bismuth telluride (P-3m1), under biaxial strain of -2% in the (0001) plane by HSE06+D3 => average volume per atom 34.7 A^3/atom; vs experimental value: unstrained Bi2Te3 (R-3m): volume = 33.95 Å³/atom (diffraction)
V5RuGe2 (P-4m2), -0.8% uniaxial deformation along [100] by HSE03 => average volume per atom 13.0 A^3/atom
CdB2GeO6 (R-3) by r²SCAN => average volume per atom 9.7 A^3/atom
CdOsH6 (R-3) by GGA-PBEsol => average volume per atom 7.6 A^3/atom